At the HSE06 level, the neutral O vacancy (site 2 of 4) in triclinic Mn2CuAs2O8 (P-1) (supercell size: 26 atoms) (remark: doubtful) shows a calculated max. energy gap near EF of 1.115 eV, a calculated E_LUMO − E_HOMO of 1.115 eV, a net spin magnetic moment per cell of 18 μ_B and a highest spin moment of any atom of 4.571 μ_B.

According to HSE06, tetragonal Cd4OF6 (P42/nmc) has a calculated max. energy gap near EF of 3.700 eV and a calculated E_LUMO − E_HOMO of 3.700 eV.

According to LDA+U, zircon-type YVO4 has a calculated max. energy gap near EF of 2.984 eV and a calculated E_LUMO − E_HOMO of 2.984 eV. Experimentally, YVO4 (I41/amd) has a band gap of 3.8 eV (zircon, single crystal, optical absorption and reflectance).

According to HSE06, S incorporated on the Te sublattice (site 2 of 2) in hexagonal Cd3SeTe2 (P63mc) (substitution level 1/12) has a calculated max. energy gap near EF of 1.138 eV and a calculated E_LUMO − E_HOMO of 1.138 eV.

According to TM, 3R β-CuCNS (R3m) has a calculated max. energy gap near EF of 2.234 eV and a calculated E_LUMO − E_HOMO of 2.234 eV. Experimentally, it has a band gap of 3.6 eV (beta, hexagonal (rhombohedral), powder, UV-visible absorption).

According to r2SCANh, a neutral S-on-Hg antisite (site 1 of 3) in monoclinic HgZnS2 (Pm) (supercell size: 24 atoms) has a calculated max. energy gap near EF of 1.747 eV and a calculated E_LUMO − E_HOMO of 1.747 eV.

At the HSE12 level, a neutral Sb-on-As antisite (site 1 of 4) in Ga2Al5As4Sb3 (R3m) (42-atom cell) shows a calculated max. energy gap near EF of 1.123 eV and a calculated E_LUMO − E_HOMO of 1.123 eV.

At the DD-r2SCANH level, tetragonal GeS2 (I-42d) shows a calculated max. energy gap near EF of 4.325 eV and a calculated E_LUMO − E_HOMO of 4.325 eV. As measured, GeS2 (amorphous) has an optical gap of 3.15 eV.